{"compound": "In2Al3P4Sb", "space_group": "R3m", "method": "PET-MAD-S 1.6 (machine-learned potential)", "average volume per atom [Å3/atom]": 24.3}
{"compound": "monoclinic Ag3AuSb4Te4", "space_group": "Cm", "method": "DFT (PBEsol)", "average volume per atom [Å3/atom]": 26.5}
{"compound": "NaAg3ZrS4", "space_group": "P-43m", "method": "hybrid DFT (HSE06)", "average volume per atom [Å3/atom]": 25.9}
{"compound": "tetragonal BaPt4Si4", "space_group": "I4/m", "method": "DFT (r2SCAN)", "average volume per atom [Å3/atom]": 18.5}
{"compound": "diamond (C)", "experiment": "volume 5.67 Å³/atom (303 K, diffraction)", "method": "DFT (r2SCAN)", "average volume per atom [Å3/atom]": 5.6}
{"compound": "Fe4Co3Pd", "space_group": "I4/mmm", "method": "DFT (PBEsol)", "average volume per atom [Å3/atom]": 11.6}
{"compound": "hexagonal TaSnSe2", "space_group": "P-6m2", "method": "DFT (r2SCAN)", "average volume per atom [Å3/atom]": 23.6}
{"compound": "LaMn2GeSi", "space_group": "I4mm", "method": "SevenNet-0 (machine-learned potential)", "average volume per atom [Å3/atom]": 17.7}
{"compound": "trigonal Mg3RhPt2", "space_group": "P-3m1", "method": "DFT (PBEsol)", "average volume per atom [Å3/atom]": 15.0}
{"compound": "monoclinic La6SbBi5", "space_group": "C2/m", "method": "DFT (PBEsol)", "average volume per atom [Å3/atom]": 35.0}
{"compound": "BaMg2AgGa", "space_group": "I4mm", "method": "DFT (r2SCAN)", "average volume per atom [Å3/atom]": 26.3}
{"compound": "Hf2Ti3MoSi4", "space_group": "Pm", "method": "PET-OMat-S (machine-learned potential)", "average volume per atom [Å3/atom]": 16.1}
{"compound": "Ag2In2Sn", "space_group": "P4/mbm", "method": "PET-MAD-S 1.6 (machine-learned potential)", "remark": "doubtful: it relaxed to a cell whose proportions differ from the given one's by over 8%", "average volume per atom [Å3/atom]": 22.0}
{"compound": "NbCu2", "space_group": "P63/mmc", "method": "PET-MAD-S 1.6 (machine-learned potential)", "average volume per atom [Å3/atom]": 13.6}
{"compound": "rhombohedral Ni2CuSn4", "space_group": "R-3m", "method": "PET-OMat-S (machine-learned potential)", "average volume per atom [Å3/atom]": 19.2}
{"compound": "orthorhombic In8Al2AsPSb8", "space_group": "C222", "method": "MS-B86bl", "average volume per atom [Å3/atom]": 32.8}
{"compound": "monoclinic Cu2MgTiSTe3", "space_group": "Cm", "method": "DFT (PBEsol)", "average volume per atom [Å3/atom]": 25.4}
{"compound": "tetragonal CoCu8", "space_group": "I4/mmm", "method": "EAM (force field)", "average volume per atom [Å3/atom]": 11.8}
{"compound": "cubic LaPt", "space_group": "Fm-3m", "method": "r²SCAN+SOC", "average volume per atom [Å3/atom]": 27.0}
{"compound": "Na2CdCl4", "space_group": "Cmmm", "method": "DFT (LDA)", "average volume per atom [Å3/atom]": 22.9}
{"compound": "Co8ZnCdSi6", "space_group": "R3", "method": "PET-OMat-S (machine-learned potential)", "average volume per atom [Å3/atom]": 11.7}
{"compound": "rhombohedral Cu7In6", "space_group": "R-3m", "method": "r²SCAN+D3(BJ)-ATM", "average volume per atom [Å3/atom]": 16.3}
{"compound": "tetragonal CdZn2O3", "space_group": "I4/mmm", "method": "DFT (PBEsol)", "average volume per atom [Å3/atom]": 11.0}
{"compound": "tetragonal MgZrO3", "space_group": "I4/mcm", "method": "DFT (r2SCAN)", "average volume per atom [Å3/atom]": 12.5}